| compound | symmetry | case | theory | remark | result | experiment |
|---|---|---|---|---|---|---|
| BaIrSiO6 | P312 | +2% uniaxial strain along [11-20], other dimensions held | DFT-HSE06 | - | net magnetization 0.33 Bohr magnetons per atom | - |
| CaPdPtGa₂ | I4̄m2, No. 119 | at the lattice parameters of CaPdCuGa₂ | DFT-r2SCAN | - | density of electronic states g(E) within roughly 0.2 eV on either side of the Fermi level 0.467 states/eV per atom; direction-averaged Drude plasma frequency 5.441 eV; Drude plasma frequency for light polarized in the basal plane 5.513 eV; free-carrier plasma energy in the c direction 5.294 eV; ρ0λ averaged over transport directions 11.65 10⁻¹⁶ Ω m²; resistivity–mean free path product in the basal plane 10.73 10⁻¹⁶ Ω m² | - |
| Ge₁₁C | P3m1, No. 156 | - | r²SCAN+SOC | - | cell volume per atom 21.0 Å^3/atom | - |
| Ba₃HfZr₂O₉ | P3̄m1, No. 164 | under +2.25% shear between [0001] and [112̄0] | DFT-r2SCAN | - | lowest Γ-point phonon frequency excluding acoustic modes (imaginary reported as negative) 87.19 1/cm | - |
| Ba₃As₂P₄N₈O₆ | P1̄, No. 2 | uniaxial strain ε = -1.2% along [001] | DFT-r2SCAN | - | static dielectric constant κ 11.2 | - |
| Hf₂TaSe₄Te₂ | P3m1, No. 156 | uniaxial strain ε = -0.5% along [11̄00] | r²SCAN+D3(BJ) | - | density of electronic states g(E) within roughly 0.2 eV on either side of the Fermi level 0.348 states/eV per atom; E(ε) − E(0) 0.196 meV per atom; stress along the uniaxial loading direction (positive for tension) -0.499 GPa | - |
| tetragonal CHN | I4mm, No. 107 | 3 GPa | HSE06+D3 | without LO-TO splitting | highest optical phonon frequency at Γ 3189 1/cm | - |
| zinc-blende GaP | F-43m | - | PET-OMAD-S (machine-learned potential) | without LO-TO splitting | highest optical phonon frequency at Γ 348 1/cm | highest zone-centre phonon = 364.8 cm⁻¹ (far-infrared ellipsometry) |